At the PET-MAD-S 1.6 (machine-learned potential) level, the (100) facet of tetragonal GeAs (d_slab = 5.6 Å) shows an E_surf of 0.6 J m-2.
At the r2SCAN level, Ta2NbAlCN3 (space group Pmm2) shows a calculated electronic band gap of 0.0 eV.
According to LDA, the (11-20) facet of Tl2VCS (space group P-6m2) (d_slab = 6.8 Å) (remark: doubtful) has a magnetic moment of 0.1 μB per atom.
According to PBEsol, O substituting for N in Ca2NCl (space group R-3m) (1 in 7) has a substitution energy E_sub of -2.6 eV.
According to PBEsol, the (001) facet of Co2AlBi (space group P2_1) (d_slab = 15.0 Å) has a calculated electronic band gap of 0.0 eV.
At the MACE-MPA-0 (machine-learned potential) level, Mo substituting for Ta in TaRu2Al (space group P4/mmm) (1 in 8) shows a substitution energy E_sub of 1.2 eV.
At the r2SCAN level, a neutral vacancy on the phosphorus sublattice (V(P)) (site 2 of 2) in In3Al3P2Sb4 (space group P3m1) (36-atom simulation cell) shows an average outward displacement of the defect's nearest neighbors of -0.291 angstrom and a largest displacement of a host atom of 0.618 angstrom.
At the PBE+D3(BJ) level, an ultrathin sheet of ordered Hf0.5Ti0.5S2 (space group P2/m) (layer number N = 1) shows a cleaving energy of 0.4 J m-2.
According to PBE, a potassium-for-cesium substitution (K(Cs)) in tetragonal CsHF2 (on 1 of 8 sublattice sites) has a calculated width of the largest electronic gap close to E_F of 6.539 eV and a calculated HOMO-LUMO gap of 6.539 eV.
According to PBEsol, the (11-20) facet of Ti2Sn (space group P6_3/mmc) (d_slab = 9.4 Å) has an average nearest-neighbor distance ⟨d_NN⟩ of 2.757 angstrom, a height difference between the highest and lowest nuclei in the film of 7.721 angstrom and a minimum atomic pair distance r_min of 2.723 angstrom.
According to PBE, a cadmium-for-indium substitution (Cd(In)) in corundum-type In2O3 (25% Cd doping) has a total spin moment per cell of 1 μB and a largest single-site spin moment (m_max) of 0.109 μB.
According to r2SCAN, the (11-20) facet of Ag2Al5 (space group R-3m) (d_slab = 4.3 Å) (remark: doubtful: the cells may differ in a second way, such as a distortion that only some of them made, so their differences needn't come from the stated change) has a DOS near E_F (about ±0.2 eV) of 0.315 states/eV per atom.
At the HSE06@PBE level, an ultrathin sheet of PbSn2O3 (space group P2_1/m) (layer number N = 1) shows an ionisation energy of 5.6 eV.
At the SevenNet-l3i5+D3(BJ) (machine-learned potential) level, In6Te3Se2S (space group Cm) shows a cell volume per atom of 29 Å3/atom.
According to r²SCAN+rVV10, Si5Ge3 (space group P-43m) (remark: doubtful: it includes the strain energy of another functional's geometry) has an alloy formation energy referenced to the Fd-3m phases of silicon and germanium of 11.15 meV/atom.
At the PBEsol level, the (11-20) facet of ordered Mg0.5Zn0.5S0.5Se0.5 (space group P3m1) (d_slab = 6.0 Å) shows an E_surf of 0.5 J m-2.
According to PBE, the (010) facet of ordered Hf0.5Ti0.5O2 (space group P2_1/m) (d_slab = 5.5 Å) has a conduction band minimum below the vacuum level of 3.7 eV.
At the r2SCAN level, ThAu (space group Cmcm) shows an a of 3.851 angstrom, a b of 11.81 angstrom and a lattice parameter c of 4.585 angstrom.
According to PBEsol, an indium-for-tin substitution (In(Sn)) (site 1 of 6) in AuCuSn2 (space group P3m1) (5.56% In doping) has a DOS near E_F (about ±0.4 eV) of 0.319 states/eV per atom.
At the PBE level, the (11-20) surface of In3Al2As4Sb (space group R3m) (6.5 Å film) shows an E_surf of 0.5 J m-2.
According to PBEsol, Pb3CdSn2TeSe5 (space group Cmmm) has a DOS near E_F (about ±0.4 eV) of 0.091 states/eV per atom.
At the HSE06 level, an ultrathin sheet of ordered BiSbTe1.5Se1.5 (remark: doubtful: it includes the strain energy of another functional's geometry) shows a mixing energy relative to isostructural BiSbTe3 and BiSbSe3 sheets of 17.07 meV/atom.
According to SevenNet-0+D3(BJ) (machine-learned potential), the (11-20) facet of La2O2Se (space group P-3m1) (d_slab = 8.1 Å) has an E_surf of 1.0 J m-2.
According to PBEsol+D3(BJ), a neutral lithium-on-sulfur antisite defect (Li(S)) (site 1 of 2) in β-NaFeO2-type LiGaS2 (32-atom simulation cell) has a total spin moment per cell of 0.999 μB and a largest single-site spin moment (m_max) of 0.177 μB.
According to r2SCAN, the (010) facet of WSiC2 (space group Pmn2_1) (d_slab = 6.6 Å) (remark: doubtful: it includes the strain energy of another functional's geometry) has an E_surf of 2.9 J m-2.
According to PBE+D3(BJ), CuSe (space group P4/nmm) has a formation energy from the elements of 0.0 eV per atom. Measurements on CuSe (P63/mmc) find a formation enthalpy of -41 kJ/mol, or -0.21 eV/atom (298 K, thermochemical tables).
According to LDA, the (101) facet of CoNiSi4 (space group P4/mmm) (d_slab = 12.4 Å) (remark: doubtful: it includes the strain energy of another functional's geometry) has an E_surf of 1.6 J m-2.
According to rVV10, Bi substituting for Te (site 4 of 4) in SnGe4STe4 (space group Cm) (1 in 12) has a substitution energy E_sub of 1.0 eV.
According to PET-MAD-S 1.6+D3(BJ) (machine-learned potential), In2Ga2Se3Te (space group Pm) has a cell volume per atom of 28 Å3/atom.
At the vdW-DF2 level, an ultrathin sheet of GeBi2Te4 (space group R3m) (layer number N = 1) (remark: doubtful) shows an ionisation energy of 4.8 eV.
According to HSE06@PBE, the (11-20) facet of ordered CdSe0.5Te0.5 (space group P3m1) (d_slab = 11.1 Å) has a calculated electronic band gap of 2.0 eV.
At the PBE level, ordered GaP0.2As0.8 (space group R3m) shows an effective mass of electrons of 0.03 m0.